Relaxed structures from a DFT study of Bi on S's site in HfS2 (P-3m1)

They can include metastable forms and reference structures, such as a clean host or a free molecule. Learned potentials proposed many of the starting structures, and made any amorphous part.

A periodic cell (BiHf18S35, charge -1), relaxed in r2SCAN+rVV10 with forces of up to 0.19 eV/Å left:
54
Lattice="10.8913 0 0 5.4457 9.4321 0 0 0 11.7602" pbc="T T T"
S 3.657 2.091 1.374
S 7.246 2.096 1.379
S 5.45 5.241 1.387
S 9.077 5.271 1.393
S 12.718 5.264 1.382
S 7.288 8.371 1.389
S 10.902 8.394 1.398
S 14.512 8.374 1.38
Bi 10.906 2.106 1.912
S 5.448 1.055 4.437
S 9.077 7.343 4.447
S 12.713 7.339 4.443
S 1.789 1.064 4.509
S 9.11 1.07 4.514
S 3.617 4.188 4.466
S 7.282 4.185 4.468
S 10.894 4.175 4.515
S 5.448 7.36 4.469
Hf 3.641 0.009 5.874
Hf 7.262 0.004 5.864
Hf 5.447 3.152 5.879
Hf 3.638 6.291 5.888
Hf 7.264 6.292 5.88
Hf 10.899 6.301 5.886
Hf 1.821 3.15 5.96
Hf 9.073 3.152 5.966
Hf 5.451 9.428 5.965
S 3.66 2.092 7.333
S 7.235 2.085 7.329
S 5.449 5.24 7.314
S 9.076 5.273 7.338
S 12.713 5.268 7.336
S 7.289 8.369 7.334
S 10.894 8.391 7.317
S 14.497 8.37 7.333
S 10.897 2.103 7.382
S 1.833 1.042 10.271
S 5.45 1.039 10.277
S 9.07 1.047 10.273
S 3.652 4.206 10.276
S 7.264 4.198 10.277
S 10.895 4.213 10.275
S 5.45 7.336 10.277
S 9.091 7.341 10.276
S 12.701 7.344 10.278
Hf 3.633 0 11.727
Hf 7.271 0.004 11.713
Hf 1.813 3.141 11.682
Hf 5.445 3.144 11.708
Hf 9.071 3.152 11.693
Hf 3.631 6.286 11.708
Hf 7.271 6.294 11.705
Hf 10.897 6.292 11.736
Hf 5.449 9.421 11.684

A periodic cell (BiHf18S35, charge +1, atomic moments summing to 1.5 μB), relaxed in r2SCAN+rVV10:
54
Lattice="10.8913 0 0 5.4457 9.4321 0 0 0 11.7602" pbc="T T T"
Hf 5.46 3.132 0.024
Hf 3.639 6.304 0.036
Hf 7.274 6.298 0.041
S 3.585 2.098 1.374
S 7.344 2.098 1.371
S 9.106 5.178 1.369
S 12.696 5.184 1.379
S 7.232 8.439 1.365
S 10.91 8.388 1.392
S 14.573 8.448 1.372
S 5.456 5.237 1.453
Bi 10.892 2.094 2.067
S 9.076 7.345 4.449
S 1.802 1.058 4.51
S 5.443 1.052 4.45
S 9.08 1.059 4.521
S 3.611 4.189 4.463
S 7.279 4.189 4.464
S 10.886 4.195 4.517
S 12.7 7.347 4.452
S 5.444 7.367 4.463
Hf 3.645 -0.001 5.897
Hf 7.239 -0.001 5.899
Hf 5.443 3.158 5.88
Hf 3.634 6.294 5.879
Hf 7.257 6.295 5.875
Hf 10.888 6.314 5.9
Hf 9.057 3.159 5.969
Hf 12.714 3.16 5.96
Hf 5.44 9.422 5.968
S 3.651 2.096 7.337
S 7.231 2.094 7.341
S 5.444 5.247 7.314
S 9.066 5.272 7.344
S 12.71 5.271 7.338
S 7.277 8.374 7.34
S 10.885 8.392 7.347
S 14.497 8.373 7.34
S 10.891 2.104 7.37
S 1.847 1.047 10.227
S 9.069 1.04 10.214
S 10.909 4.203 10.239
S 5.46 1.067 10.303
S 3.711 4.233 10.284
S 7.199 4.223 10.272
S 5.449 7.255 10.277
S 9.071 7.321 10.308
S 12.736 7.322 10.308
Hf 1.895 3.181 11.546
Hf 9.023 3.181 11.528
Hf 5.459 9.376 11.519
Hf 10.904 6.3 11.723
Hf 9.102 9.422 11.711
Hf 12.717 9.427 11.7

A periodic cell (BiHf18S35, charge +3), relaxed in r2SCAN+rVV10 with forces of up to 0.11 eV/Å left:
54
Lattice="10.8913 0 0 5.4457 9.4321 0 0 0 11.7602" pbc="T T T"
Hf 7.14 6.375 0
Hf 14.409 6.351 0.118
S 7.307 2.201 1.22
S 9.005 5.128 1.202
S 3.489 2.175 1.403
S 12.539 5.245 1.414
S 10.821 8.426 1.36
S 7.109 8.458 1.402
S 14.427 8.528 1.409
S 5.372 5.279 1.45
Bi 9.663 2.784 2.489
S 5.614 0.979 4.438
S 9.225 7.239 4.442
S 1.924 0.987 4.483
S 9.25 0.952 4.543
S 3.755 4.102 4.473
S 7.451 4.079 4.518
S 11.064 4.09 4.538
S 5.593 7.278 4.478
S 12.834 7.264 4.463
Hf 9.223 9.363 5.825
Hf 5.567 3.073 5.89
Hf 3.771 6.211 5.885
Hf 7.394 6.216 5.884
Hf 11.038 6.252 5.922
Hf 12.805 9.325 5.926
Hf 2.008 3.05 5.99
Hf 5.633 9.32 5.993
Hf 9.198 3.071 6.128
S 3.8 1.981 7.35
S 5.574 5.165 7.318
S 12.842 5.173 7.342
S 7.451 8.296 7.345
S 11.006 8.32 7.338
S 14.644 8.305 7.341
S 7.357 1.996 7.378
S 11.058 2.008 7.409
S 9.217 5.208 7.377
S 6.972 4.344 10.146
S 9.011 1.001 10.173
S 10.896 4.26 10.176
S 1.675 1.127 10.341
S 5.325 1.122 10.304
S 3.547 4.297 10.303
S 5.299 7.348 10.3
S 12.679 7.346 10.277
S 8.949 7.39 10.307
Hf 8.877 3.259 11.13
Hf 7.151 0.018 11.623
Hf 12.702 3.265 11.625
Hf 10.823 6.381 11.636
Hf 16.235 9.374 11.626
Hf 5.326 3.215 11.739
Hf 3.531 0.064 11.754

A periodic cell (BiHf18S35, charge +3, atomic moments summing to 1.4 μB), relaxed in r2SCAN+rVV10 with forces of up to 0.11 eV/Å left:
54
Lattice="10.8913 0 0 5.4457 9.4321 0 0 0 11.7602" pbc="T T T"
Hf 5.48 3.137 0.088
Hf 3.652 6.313 0.1
Hf 7.29 6.298 0.101
S 3.523 2.132 1.384
S 7.329 2.083 1.42
S 12.691 5.113 1.381
S 9.107 5.183 1.416
S 7.23 8.432 1.414
S 10.903 8.381 1.413
S 14.555 8.444 1.425
S 5.461 5.24 1.501
Bi 10.668 1.99 2.398
S 5.45 1.064 4.386
S 9.144 1.095 4.391
S 3.608 4.186 4.448
S 7.295 4.181 4.439
S 9.07 7.349 4.389
S 12.714 7.348 4.386
S 5.452 7.388 4.437
S 1.792 1.094 4.463
S 10.912 4.157 4.462
Hf 3.653 0.007 5.816
Hf 5.449 3.164 5.844
Hf 3.645 6.297 5.837
Hf 7.255 6.293 5.822
Hf 10.895 6.321 5.807
Hf 12.633 9.406 5.839
Hf 1.855 3.172 5.999
Hf 9.063 3.2 5.985
Hf 5.482 9.412 5.982
S 3.669 2.07 7.312
S 7.264 2.061 7.277
S 5.449 5.25 7.278
S 9.097 5.299 7.3
S 12.693 5.301 7.301
S 7.314 8.386 7.301
S 10.894 8.394 7.27
S 14.484 8.422 7.271
S 10.887 2.104 7.359
S 3.776 4.27 10.24
S 1.785 1.053 10.307
S 5.448 1.086 10.334
S 9.106 1.06 10.304
S 10.891 4.147 10.311
S 7.178 4.234 10.304
S 5.445 7.23 10.304
S 9.062 7.319 10.331
S 12.748 7.301 10.338
Hf 2.033 3.259 11.458
Hf 8.962 3.214 11.573
Hf 5.453 9.285 11.571
Hf 10.892 6.297 11.741
Hf 9.091 9.416 11.738
Hf 12.688 9.41 11.695

A periodic cell (BiHf18S35, atomic moments summing to 0.8 μB), relaxed in r2SCAN+rVV10 with forces of up to 0.15 eV/Å left:
54
Lattice="10.8913 0 0 5.4457 9.4321 0 0 0 11.7602" pbc="T T T"
S 3.595 2.106 1.379
S 7.308 2.1 1.377
S 5.447 5.242 1.423
S 12.704 5.22 1.375
S 9.086 5.258 1.38
S 7.284 8.385 1.376
S 10.907 8.399 1.398
S 14.534 8.412 1.368
Bi 10.847 2.049 1.958
S 5.451 1.05 4.449
S 1.806 1.056 4.517
S 9.094 1.058 4.524
S 3.621 4.189 4.466
S 7.284 4.185 4.466
S 10.896 4.185 4.518
S 9.081 7.343 4.452
S 12.713 7.344 4.45
S 5.45 7.363 4.468
Hf 3.651 0.002 5.895
Hf 5.451 3.153 5.882
Hf 3.641 6.292 5.887
Hf 7.265 6.292 5.878
Hf 10.9 6.31 5.894
Hf 12.697 9.43 5.893
Hf 1.829 3.155 5.959
Hf 9.071 3.157 5.965
Hf 5.453 9.425 5.966
S 3.661 2.093 7.339
S 7.24 2.09 7.339
S 5.451 5.241 7.316
S 9.076 5.272 7.34
S 12.717 5.269 7.339
S 7.287 8.369 7.341
S 10.895 8.387 7.344
S 14.503 8.371 7.341
S 10.899 2.103 7.376
S 1.842 1.042 10.247
S 10.896 4.229 10.245
S 5.449 1.069 10.295
S 9.077 1.052 10.252
S 3.661 4.201 10.284
S 7.219 4.21 10.273
S 5.447 7.288 10.265
S 9.082 7.34 10.28
S 12.72 7.334 10.292
Hf 1.827 3.164 11.608
Hf 9.052 3.191 11.602
Hf 5.466 9.382 11.594
Hf 7.264 0.002 11.688
Hf 3.637 6.294 11.748
Hf 7.267 6.293 11.739
Hf 10.885 6.309 11.739
Hf 9.085 9.421 11.726
Hf 5.453 3.145 11.758

A periodic cell (BiHf18S35, charge +2, atomic moments summing to 0.7 μB), relaxed in r2SCAN+rVV10 with forces of up to 0.14 eV/Å left:
54
Lattice="10.8913 0 0 5.4457 9.4321 0 0 0 11.7602" pbc="T T T"
Hf 5.415 3.099 0.065
Hf 7.205 6.269 0.091
Hf 14.469 6.296 0.084
S 3.419 2.103 1.35
S 7.261 2.048 1.412
S 9.037 5.141 1.401
S 12.599 5.054 1.353
S 10.819 8.345 1.406
S 7.156 8.414 1.399
S 14.474 8.418 1.411
S 5.38 5.204 1.489
Bi 10.776 2.037 2.275
S 5.503 1.078 4.426
S 9.194 1.107 4.408
S 9.144 7.371 4.436
S 12.766 7.36 4.424
S 1.882 1.098 4.505
S 3.674 4.207 4.466
S 7.347 4.211 4.454
S 10.973 4.221 4.522
S 5.515 7.389 4.45
Hf 3.71 0.024 5.879
Hf 7.279 0.006 5.858
Hf 5.511 3.181 5.874
Hf 3.702 6.317 5.866
Hf 7.324 6.317 5.855
Hf 10.956 6.338 5.88
Hf 0.094 0.008 5.957
Hf 1.905 3.188 5.991
Hf 9.133 3.213 5.967
S 3.731 2.109 7.343
S 7.325 2.092 7.298
S 5.514 5.272 7.305
S 9.137 5.301 7.335
S 12.775 5.311 7.339
S 7.349 8.397 7.33
S 10.974 8.428 7.32
S 14.561 8.431 7.293
S 10.943 2.117 7.357
S 1.738 1 10.245
S 3.707 4.238 10.234
S 5.372 1.046 10.328
S 8.994 1.008 10.251
S 10.803 4.146 10.257
S 7.119 4.186 10.316
S 5.361 7.217 10.324
S 8.981 7.282 10.324
S 12.664 7.274 10.333
Hf 1.924 3.211 11.4
Hf 8.94 3.14 11.572
Hf 16.263 9.344 11.561
Hf 10.813 6.26 11.736
Hf 9.012 9.381 11.727
Hf 12.617 9.381 11.703

A periodic cell (BiHf18S35, charge +2, atomic moments summing to 2.1 μB), relaxed in r2SCAN+rVV10:
54
Lattice="10.8913 0 0 5.4457 9.4321 0 0 0 11.7602" pbc="T T T"
Hf 5.457 3.13 0.054
Hf 7.279 6.297 0.065
Hf 14.519 6.299 0.059
S 3.597 2.105 1.409
S 7.323 2.098 1.399
S 9.099 5.197 1.398
S 12.701 5.204 1.41
S 7.237 8.422 1.401
S 10.903 8.389 1.408
S 14.556 8.433 1.4
S 5.451 5.239 1.465
Bi 10.894 2.108 2.166
S 5.449 1.058 4.409
S 9.075 7.342 4.402
S 12.712 7.342 4.405
S 5.447 7.369 4.449
S 1.778 1.073 4.462
S 9.114 1.073 4.465
S 3.613 4.188 4.451
S 7.285 4.184 4.451
S 10.893 4.152 4.46
Hf 7.261 6.295 5.848
Hf 10.894 6.315 5.834
Hf 9.097 9.429 5.838
Hf 12.687 9.426 5.841
Hf 5.446 3.158 5.858
Hf 3.637 6.293 5.855
Hf 1.838 3.16 5.969
Hf 9.052 3.157 5.972
Hf 5.443 9.413 5.972
S 3.652 2.071 7.311
S 7.241 2.071 7.312
S 5.448 5.248 7.293
S 9.093 5.277 7.307
S 12.691 5.278 7.307
S 7.297 8.387 7.31
S 10.891 8.388 7.277
S 14.487 8.387 7.312
S 10.895 2.102 7.364
S 1.796 1.073 10.316
S 5.448 1.072 10.313
S 9.107 1.062 10.297
S 3.713 4.238 10.286
S 7.189 4.238 10.279
S 10.904 4.161 10.314
S 5.45 7.251 10.281
S 9.069 7.328 10.321
S 12.734 7.323 10.314
Hf 1.952 3.221 11.59
Hf 8.958 3.215 11.57
Hf 5.451 9.289 11.577
Hf 10.901 6.308 11.73
Hf 9.097 9.426 11.727
Hf 12.7 9.426 11.707

A periodic cell (BiHf18S35, charge +5), relaxed in r2SCAN+rVV10:
54
Lattice="10.8913 0 0 5.4457 9.4321 0 0 0 11.7602" pbc="T T T"
Hf 14.394 6.36 0.138
S 7.234 2.201 1.228
S 8.967 5.197 1.223
S 7.076 8.489 1.339
S 3.466 2.197 1.352
S 12.546 5.196 1.379
S 5.368 5.281 1.431
S 10.813 8.433 1.353
S 14.481 8.558 1.36
Bi 9.355 2.975 2.921
S 5.659 0.95 4.423
S 9.273 7.198 4.429
S 1.928 0.987 4.454
S 7.545 4.028 4.476
S 3.774 4.069 4.451
S 5.63 7.276 4.452
S 12.828 7.263 4.486
S 9.234 0.967 4.618
S 11.036 4.098 4.616
Hf 3.794 6.203 5.839
Hf 9.238 9.346 5.756
Hf 5.538 3.001 5.888
Hf 7.444 6.278 5.884
Hf 2.039 3.034 5.974
Hf 11.063 6.269 6.003
Hf 5.667 9.3 5.973
Hf 12.796 9.292 5.995
Hf 9.241 3.041 6.34
S 5.648 5.121 7.221
S 3.82 1.947 7.33
S 12.885 5.152 7.334
S 7.485 8.294 7.329
S 14.684 8.285 7.328
S 7.331 1.983 7.431
S 9.211 5.232 7.435
S 10.977 8.338 7.374
S 11.129 1.965 7.452
S 6.96 4.372 10.097
S 9.016 1.096 10.221
S 10.824 4.203 10.243
S 3.595 4.355 10.208
S 5.29 7.26 10.207
S 1.672 1.136 10.308
S 5.332 1.133 10.273
S 12.671 7.348 10.273
S 8.956 7.385 10.283
Hf 8.739 3.335 11.204
Hf 12.798 3.311 11.492
Hf 16.23 9.268 11.46
Hf 7.136 0.011 11.617
Hf 10.82 6.387 11.633
Hf 3.534 0.053 11.707
Hf 5.287 3.207 11.719
Hf 7.122 6.399 11.745

A periodic cell (BiHf18S35, charge +4, atomic moments summing to 0.6 μB), relaxed in r2SCAN+rVV10 with forces of up to 0.12 eV/Å left:
54
Lattice="10.8913 0 0 5.4457 9.4321 0 0 0 11.7602" pbc="T T T"
Hf 14.393 6.363 0.123
S 7.243 2.196 1.244
S 8.978 5.19 1.233
S 3.47 2.186 1.376
S 12.541 5.226 1.394
S 5.365 5.285 1.432
S 10.807 8.433 1.357
S 7.089 8.476 1.366
S 14.451 8.544 1.388
Bi 9.495 2.886 2.721
S 5.638 0.963 4.431
S 9.251 7.215 4.433
S 1.932 0.983 4.462
S 7.522 4.044 4.503
S 3.771 4.088 4.456
S 5.612 7.269 4.457
S 12.836 7.261 4.473
S 9.248 0.962 4.577
S 11.05 4.086 4.571
Hf 9.232 9.35 5.789
Hf 5.565 3.045 5.881
Hf 3.789 6.205 5.861
Hf 7.419 6.237 5.878
Hf 2.036 3.036 5.976
Hf 11.052 6.259 5.957
Hf 5.663 9.301 5.976
Hf 12.799 9.304 5.956
Hf 9.223 3.052 6.246
S 3.82 1.963 7.332
S 5.61 5.145 7.278
S 12.863 5.158 7.33
S 7.472 8.288 7.334
S 14.669 8.299 7.327
S 7.344 1.985 7.404
S 11.104 1.979 7.424
S 9.218 5.221 7.405
S 10.995 8.325 7.353
S 6.979 4.346 10.139
S 9.004 1.058 10.203
S 10.85 4.237 10.213
S 5.289 7.312 10.247
S 1.665 1.136 10.321
S 5.328 1.128 10.287
S 3.564 4.329 10.252
S 8.952 7.39 10.291
S 12.665 7.353 10.273
Hf 8.823 3.291 11.209
Hf 16.228 9.319 11.544
Hf 7.137 0.016 11.626
Hf 12.749 3.293 11.558
Hf 10.817 6.389 11.637
Hf 3.525 0.063 11.724
Hf 5.303 3.212 11.727
Hf 7.131 6.385 11.746

A periodic cell (BiHf18S35, charge +5), relaxed in r2SCAN+rVV10 with forces of up to 0.16 eV/Å left:
54
Lattice="10.8913 0 0 5.4457 9.4321 0 0 0 11.7602" pbc="T T T"
Hf 14.52 6.298 0.148
Hf 5.439 3.135 0.15
Hf 7.27 6.307 0.182
S 3.492 2.134 1.421
S 7.409 2.129 1.392
S 9.118 5.093 1.392
S 12.672 5.109 1.407
S 10.895 8.39 1.429
S 7.143 8.508 1.398
S 14.627 8.503 1.39
S 5.444 5.242 1.559
Bi 10.882 2.107 2.827
S 5.449 1.041 4.394
S 1.747 1.088 4.441
S 9.153 1.079 4.441
S 10.901 4.112 4.445
S 9.084 7.333 4.387
S 12.703 7.332 4.393
S 3.581 4.157 4.468
S 7.313 4.154 4.467
S 5.447 7.388 4.459
Hf 5.444 3.158 5.844
Hf 3.647 6.277 5.835
Hf 7.251 6.28 5.826
Hf 10.894 6.35 5.837
Hf 9.14 9.393 5.826
Hf 12.642 9.39 5.833
Hf 1.882 3.175 6.092
Hf 9.012 3.172 6.083
Hf 5.447 9.355 6.077
S 3.667 2.021 7.318
S 7.231 2.027 7.314
S 5.449 5.237 7.277
S 9.114 5.295 7.313
S 12.673 5.299 7.317
S 7.337 8.385 7.311
S 10.891 8.381 7.282
S 14.453 8.386 7.311
S 10.896 2.089 7.382
S 1.792 1.072 10.302
S 9.094 1.061 10.281
S 10.901 4.16 10.302
S 3.785 4.285 10.269
S 7.095 4.298 10.286
S 5.452 7.136 10.266
S 5.439 1.115 10.368
S 9.026 7.313 10.38
S 12.759 7.302 10.363
Hf 8.877 3.261 11.431
Hf 5.444 9.193 11.418
Hf 2.028 3.266 11.456
Hf 10.895 6.314 11.739
Hf 9.092 9.428 11.745
Hf 12.688 9.419 11.721

A periodic cell (BiHf18S35, charge +5), relaxed in r2SCAN+rVV10:
54
Lattice="10.8913 0 0 5.4457 9.4321 0 0 0 11.7602" pbc="T T T"
Hf 5.503 3.155 0.116
Hf 3.67 6.323 0.122
Hf 7.332 6.326 0.134
S 7.474 2.147 1.368
S 3.556 2.156 1.382
S 9.175 5.113 1.356
S 12.723 5.136 1.384
S 10.949 8.413 1.392
S 7.197 8.522 1.355
S 14.683 8.531 1.363
S 5.501 5.269 1.517
Bi 10.771 2.07 2.801
S 5.394 1.021 4.371
S 1.679 1.068 4.406
S 9.082 1.054 4.436
S 3.529 4.14 4.44
S 7.259 4.131 4.444
S 10.836 4.091 4.414
S 9.024 7.312 4.359
S 12.644 7.317 4.373
S 5.39 7.371 4.44
Hf 5.388 3.137 5.821
Hf 7.194 6.257 5.802
Hf 10.833 6.327 5.81
Hf 14.479 6.257 5.812
Hf 9.075 9.375 5.793
Hf 12.57 9.364 5.828
Hf 1.823 3.153 6.051
Hf 8.955 3.156 6.069
Hf 5.393 9.337 6.059
S 3.605 2.004 7.286
S 7.175 2.009 7.296
S 5.389 5.218 7.255
S 9.057 5.279 7.294
S 12.613 5.273 7.285
S 7.28 8.363 7.287
S 10.818 8.358 7.261
S 14.396 8.368 7.29
S 10.844 2.074 7.359
S 9.147 1.085 10.248
S 7.144 4.32 10.237
S 5.5 7.156 10.236
S 1.842 1.101 10.272
S 5.496 1.134 10.335
S 10.952 4.181 10.271
S 3.834 4.304 10.251
S 9.091 7.335 10.339
S 12.811 7.33 10.33
Hf 2.073 3.291 11.442
Hf 8.924 3.289 11.388
Hf 5.498 9.218 11.383
Hf 3.697 0.018 11.707
Hf 7.296 0.011 11.687
Hf 10.951 6.335 11.706

A periodic cell (BiHf36S71, charge -1), relaxed in r2SCAN+rVV10:
108
Lattice="10.8913 -6.2881 -5.8801 0 12.5762 -5.8801 10.8913 6.2881 5.8801" pbc="T T T"
S 10.891 -2.061 -7.365
S 9.075 1.073 -7.331
S 12.71 1.073 -7.331
S 7.264 4.21 -7.297
S 10.892 4.224 -7.281
S 14.52 4.21 -7.297
S 5.463 7.328 -7.297
S 16.322 7.33 -7.298
S 3.652 10.468 -7.331
S 7.29 10.465 -7.28
S 14.494 10.466 -7.281
S 18.133 10.468 -7.331
S 9.094 7.347 -7.227
S 12.691 7.346 -7.228
S 10.893 10.461 -7.224
Hf 10.893 0.006 -5.893
Hf 5.45 3.135 -5.876
Hf 9.075 3.14 -5.871
Hf 12.709 3.14 -5.872
Hf 3.624 6.297 -5.877
Hf 5.442 9.432 -5.872
Hf 16.342 9.433 -5.872
Hf 7.257 12.581 -5.872
Hf 14.527 12.582 -5.872
Hf 7.261 6.288 -5.84
Hf 10.893 6.278 -5.784
Hf 14.524 6.288 -5.84
Hf 9.068 9.437 -5.782
Hf 12.717 9.436 -5.783
Hf 10.892 12.579 -5.838
S 9.075 -1.027 -4.482
S 12.711 -1.028 -4.483
S 7.259 2.087 -4.453
S 14.525 2.088 -4.454
S 3.623 8.387 -4.452
S 18.16 8.388 -4.453
S 1.831 11.518 -4.482
S 19.953 11.517 -4.482
S 10.892 2.095 -4.445
S 5.435 5.235 -4.436
S 9.063 5.217 -4.4
S 12.722 5.217 -4.4
S 16.35 5.235 -4.436
S 7.233 8.384 -4.399
S 10.892 8.384 -4.364
S 14.553 8.384 -4.399
S 5.444 11.528 -4.446
S 16.342 11.53 -4.447
S 9.063 11.554 -4.399
S 12.722 11.553 -4.4
Bi 10.894 -4.196 -3.959
S 1.842 1.033 -1.481
S 5.468 1.038 -1.453
S 16.317 1.037 -1.453
S 19.943 1.035 -1.482
S 3.664 4.208 -1.477
S 18.119 4.208 -1.478
S 10.892 16.73 -1.477
S 9.091 1.039 -1.415
S 12.694 1.039 -1.414
S 7.28 4.196 -1.445
S 10.892 4.189 -1.427
S 14.506 4.196 -1.443
S 9.079 7.338 -1.432
S 12.705 7.338 -1.431
S 5.456 7.351 -1.442
S 16.329 7.351 -1.441
S 7.261 10.482 -1.426
S 10.892 10.479 -1.431
S 14.524 10.482 -1.426
S 9.071 13.61 -1.441
S 12.714 13.611 -1.441
Hf 1.81 3.144 -0.086
Hf 19.971 3.145 -0.084
Hf 3.635 0.001 -0.016
Hf 18.15 0.001 -0.017
Hf 5.43 3.144 -0.026
Hf 9.064 3.149 0.003
Hf 12.72 3.149 0.004
Hf 16.355 3.143 -0.026
Hf 3.621 6.269 -0.027
Hf 7.254 6.283 -0.01
Hf 10.892 6.284 0.001
Hf 14.53 6.284 -0.01
Hf 18.165 6.269 -0.027
Hf 5.443 9.423 0.003
Hf 9.075 9.434 0.001
Hf 12.71 9.434 0.002
Hf 7.269 12.585 0.003
Hf 10.893 12.585 -0.008
Hf 9.086 15.738 -0.026
Hf 12.699 15.74 -0.026
S 3.649 2.094 1.395
S 7.257 2.101 1.43
S 10.892 2.111 1.444
S 14.527 2.102 1.43
S 18.135 2.092 1.396
S 5.442 5.237 1.417
S 9.072 5.248 1.433
S 12.712 5.248 1.433
S 16.342 5.237 1.417
S 7.263 8.378 1.431
S 10.892 8.383 1.431
S 14.521 8.379 1.432
S 9.083 11.53 1.432
S 12.702 11.53 1.433
S 10.892 14.679 1.417
Hf 10.891 6.286 5.799

A periodic cell (BiHf36S71, charge +1, atomic moments summing to 1.5 μB), relaxed in r2SCAN+rVV10:
108
Lattice="10.8913 -6.2881 -5.8801 0 12.5762 -5.8801 10.8913 6.2881 5.8801" pbc="T T T"
Bi 10.894 8.381 -9.74
S 10.896 -2.074 -7.434
S 9.068 1.062 -7.336
S 12.723 1.063 -7.337
S 7.269 4.207 -7.303
S 10.895 4.22 -7.282
S 14.523 4.207 -7.303
S 5.466 7.33 -7.303
S 16.324 7.328 -7.306
S 3.643 10.46 -7.337
S 7.293 10.465 -7.279
S 14.498 10.464 -7.28
S 18.148 10.461 -7.337
S 9.093 7.343 -7.224
S 12.697 7.344 -7.226
S 10.896 10.464 -7.22
Hf 7.258 0.02 -5.886
Hf 10.896 0.018 -5.934
Hf 5.45 3.144 -5.883
Hf 9.077 3.143 -5.879
Hf 12.713 3.144 -5.88
Hf 3.636 6.288 -5.884
Hf 1.835 9.414 -5.887
Hf 5.449 9.428 -5.879
Hf 16.342 9.426 -5.881
Hf 7.255 6.281 -5.839
Hf 10.896 6.275 -5.774
Hf 14.535 6.282 -5.84
Hf 9.069 9.436 -5.769
Hf 12.722 9.436 -5.769
Hf 10.895 12.587 -5.834
S 9.103 -1.119 -4.537
S 12.687 -1.118 -4.535
S 10.896 2.067 -4.461
S 5.426 11.54 -4.461
S 16.366 11.54 -4.464
S 1.771 11.581 -4.537
S 20.019 11.582 -4.536
S 7.266 2.081 -4.443
S 14.526 2.082 -4.444
S 5.438 5.232 -4.434
S 9.062 5.209 -4.402
S 12.729 5.209 -4.402
S 16.352 5.233 -4.435
S 3.624 8.39 -4.443
S 7.228 8.381 -4.4
S 10.896 8.381 -4.36
S 14.563 8.381 -4.4
S 18.167 8.39 -4.444
S 9.064 11.557 -4.398
S 12.727 11.557 -4.398
S 1.837 1.036 -1.55
S 19.955 1.036 -1.553
S 5.472 1.049 -1.456
S 16.32 1.048 -1.456
S 3.714 4.237 -1.523
S 18.077 4.238 -1.525
S 10.896 16.677 -1.521
S 9.094 1.036 -1.42
S 12.695 1.036 -1.421
S 7.271 4.187 -1.438
S 10.895 4.181 -1.438
S 14.521 4.188 -1.438
S 5.45 7.34 -1.439
S 9.075 7.331 -1.441
S 12.717 7.331 -1.442
S 16.34 7.342 -1.44
S 7.258 10.484 -1.439
S 10.896 10.487 -1.441
S 14.533 10.483 -1.438
S 9.075 13.62 -1.44
S 12.716 13.619 -1.441
Hf 1.896 3.188 -0.261
Hf 19.895 3.188 -0.265
Hf 3.652 -0.01 -0.054
Hf 18.142 -0.009 -0.055
Hf 7.268 0.002 0.003
Hf 14.522 0.002 0.002
Hf 5.47 3.137 -0.006
Hf 9.082 3.142 -0.001
Hf 12.709 3.143 -0.002
Hf 16.322 3.137 -0.006
Hf 3.64 6.308 -0.005
Hf 7.266 6.287 -0.003
Hf 10.896 6.286 -0.015
Hf 14.526 6.287 -0.003
Hf 5.451 9.433 -0.004
Hf 9.081 9.432 -0.014
Hf 12.71 9.43 -0.014
Hf 7.263 12.576 -0.004
Hf 10.896 12.577 -0.004
Hf 9.065 15.704 -0.007
S 3.562 2.11 1.344
S 18.23 2.11 1.343
S 7.253 2.102 1.438
S 10.895 2.11 1.45
S 14.538 2.103 1.437
S 5.437 5.231 1.423
S 9.081 5.241 1.425
S 12.712 5.241 1.425
S 16.354 5.231 1.423
S 7.266 8.383 1.424
S 10.895 8.382 1.415
S 14.525 8.383 1.425
S 9.08 11.529 1.423
S 12.711 11.527 1.424
S 10.895 14.687 1.422
Hf 10.895 6.198 5.622
